First-principles data

## Na2CdGe2S6 in Cc
revPBE+D3 results
volume: 23.1 Å³/atom
experiment: volume = 23.99 Å³/atom (296 K, diffraction)

## Ca5(BO3)3F in Cm
revPBE+D3 results
volume: 12.7 Å³/atom
experiment: volume = 12.59 Å³/atom (diffraction)

## K3Cu3Th2S7 in Cmcm
optB86b-vdW results
volume: 23.1 Å³/atom
experiment: K3Cu3Th2S7 (Pbcn): volume = 23.32 Å³/atom (273 K, diffraction)

## B1 potassium bromide
r²SCAN-L results
volume: 35.4 Å³/atom
experiment: volume = 35.94 Å³/atom (diffraction)

## orthorhombic cesium lead tribromide in Pnma
HSE06 hybrid DFT results
volume: 41.2 Å³/atom
experiment: volume = 39.83 Å³/atom (diffraction)

## K3Ta2AsS11 in Cc
r²SCAN0 results
volume: 25.4 Å³/atom
experiment: volume = 24.22 Å³/atom (100 K, diffraction)

## BiSeI in Pnma
r²SCAN+D4 results
volume: 33.7 Å³/atom
experiment: volume = 32.34 Å³/atom (293 K, diffraction)

## LiOH (lithium hydroxide) in P4/nmm
AM05 results
volume: 9.7 Å³/atom
experiment: volume = 9.08 Å³/atom (diffraction)

## chalcopyrite silver gallium telluride
vdW-DF2 results
volume: 35.0 Å³/atom
experiment: volume = 29.51 Å³/atom (diffraction)

## CePO4 in P21/c
MS2 results
volume: 12.5 Å³/atom
experiment: volume = 12.50 Å³/atom (diffraction)

## pyrite-type platinum diarsenide
DFT-LDA results
volume: 17.5 Å³/atom
experiment: volume = 17.71 Å³/atom (diffraction)

## LaRh in Cmcm
r²SCANh results
volume: 23.6 Å³/atom